First-principles data

W₂Mo₃S₆Se₄ (space group #8) by GLLB-SC → calculated bandgap 1.45 eV
Sc3PtAu2In3 (space group P31m), Cu substituting for Au, 1 in 6 by MACE-MPA-0 (machine-learned potential) → substitution energy 1.00 eV
K₇NbAs₄ (space group #31), neutral Vac_K center (9-fold site), cell size N_atoms = 24 by PBEsol → total spin magnetic moment of the cell 1 μ_B, largest single-site spin moment (m_max) 0.153 μ_B
cubic SrTiO3 (space group Pm-3m) by r2SCAN → longitudinal wave velocity of the polycrystalline aggregate 8.328 km/s, polycrystalline transverse sound velocity 4.888 km/s, Debye temperature Θ_D from the average sound velocity 704.9 K; vs expt.: longitudinal speed of sound 8.029 km/s (perovskite, 298 K, Hill average of single-crystal elastic constants, ultrasonic pulse), transverse speed of sound 4.77 km/s (perovskite, isotropic aggregate value), Debye temperature 515 K (from heat capacity below 9 K, on a single crystal)
Cs₆Sn₂BiSb₅ (space group #1) by r2SCAN → D_calc 4.779 g/cm3, ⟨d_NN⟩ 3.335 Å, cell parameter a 8.811 Å, lattice parameter b 8.811 Å, c lattice constant 9.842 Å, average bond length from Sb to its 2 closest atoms 2.916 Å
Sc₃Ru₂PdIn₃ (101̄0) (space group #189), slab thickness = 13.2 Å by optB88-vdW (remark: doubtful: it includes the strain energy of another functional's geometry) → surface energy γ 1.36 J/m^2
NbCo (101̄0) (space group #194), slab thickness = 4.3 Å by PBEsol → ⟨d_NN⟩ 2.459 Å, film thickness measured between the outermost atomic centers 2.934 Å, minimum nearest-neighbour distance 2.290 Å
RhSbSe₄, P_Se center (next to 1 Rh and 2 Sb) in a sheet, 1 out of 24 by PBEsol → substitution energy 1.40 eV
Mn2Ga2Si, (0001) film, about 10 Å thick (on the ordered crystal's own axes) by WC → average DOS within approximately ±0.2 eV of the Fermi level 0.567 states/eV per atom, spin polarisation of the electronic states near the Fermi level 8.39 %, largest single-site spin moment (m_max) 2.665 μ_B
CsZnCdBO₃Cl₂ (space group #146) by PBEsol+D3 → heat of formation -1.87 eV/atom
CdHg₂ZnTe₄ (space group #111), Sb_Zn center, 1 out of 4 by vdW-DF2 (remark: doubtful: it includes the strain energy of another functional's geometry) → substitution energy 1.41 eV
Ti3NbN (space group Pm-3m) by TM → average DOS within approximately ±0.4 eV of the Fermi level 0.669 states/eV per atom
Sn3As2S6 (space group P-3), (10-11) surface, 8.8 Å film by r²SCAN+SOC (remark: doubtful: it includes the strain energy of another functional's geometry) → surface energy γ 0.06 J/m^2
NbWAl₆ (space group #12) by r2SCAN → heat of formation -0.32 eV/atom
Cd₄Se₃Te (112̄0) (space group #160), slab thickness = 4.4 Å by HSE06 → calculated bandgap 2.74 eV
W₄STe₇ (space group #156), As_Te center (site 1 of 7), 1 out of 28 by HSE06 (remark: doubtful) → total spin magnetic moment of the cell 1 μ_B
Mg3CdZn2Se6 (space group Cm) by HSE06 → calculated max. energy gap near E_F 2.542 eV, calculated E_gap (HOMO-LUMO) 2.542 eV
PbTe₂ (space group #140), Br_Te center, 1 out of 16 by mBEEF → substitution energy -0.49 eV
Zr₃Ta₄C₇ (space group #8) by PBEsol → average DOS within approximately ±0.4 eV of the Fermi level 0.274 states/eV per atom
SrTa₂O₆ (space group #62), Br_O center (site 2 of 4), 1 out of 24 by r2SCAN → total spin magnetic moment of the cell 0.918 μ_B, largest single-site spin moment (m_max) 0.149 μ_B
CsTl2NbTe4 (space group I-42m), (100) surface, 20.5 Å film by r2SCAN → calculated smallest direct gap 1.411 eV
YNi₄ZnSn₂ (112̄0) (space group #166), slab thickness = 6.3 Å by HSE06 (remark: doubtful: it includes the strain energy of another functional's geometry) → surface energy γ 1.37 J/m^2
Mg₃Ga (101̄1) (space group #166), slab thickness = 10.4 Å by r2SCAN → calculated bandgap 0.00 eV
FePd₂O₆, neutral Pd_Fe center in a sheet, 36-atom simulation cell, with respect to the elemental phases by LDA (remark: doubtful: it includes the strain energy of another functional's geometry) → energy of formation 1.87 eV
BaRh₂F₁₂ (space group #2), neutral Vac_Rh center, 30-atom simulation cell, with respect to the elemental phases by HSE06+D3(BJ) (remark: doubtful: it includes the strain energy of another functional's geometry) → energy of formation 11.34 eV
ScBN2 (space group P3m1), (11-20) surface, 6.1 Å film by GW (G0W0@r²SCAN) → calculated bandgap 2.35 eV
W4Mo (space group I4/m), (100) surface, 3.5 Å film by r2SCAN → work function 4.36 eV
Zn₂STe (space group #160) by PBE0@PBE → calculated max. energy gap near E_F 1.849 eV, calculated E_gap (HOMO-LUMO) 1.849 eV; vs expt.: ZnS0.5Te0.5 (alloy): band gap 2.36 eV
CaZr2TeO8 (space group Cmmm), P substituting for O (next to 1 Ca, 1 Te and 1 Zr), 1 in 16 by DD-RSH-CAM → calculated max. energy gap near E_F 3.192 eV, calculated E_gap (HOMO-LUMO) 3.192 eV, total spin magnetic moment of the cell 1 μ_B, largest single-site spin moment (m_max) 0.198 μ_B
NaBeP (112̄0) (space group #187), slab thickness = 9.1 Å by SCAN → valence band maximum below the vacuum level 4.07 eV
In₃Al₃SeSTe₄ (space group #8) by OFR2 (remark: doubtful) → CBM effective mass 0.32 mₑ
Zr4N3 (space group I4/mmm), (100) surface, 6.8 Å film by r2SCAN → ⟨d_NN⟩ 2.223 Å, film thickness measured between the outermost atomic centers 4.860 Å, minimum nearest-neighbour distance 2.146 Å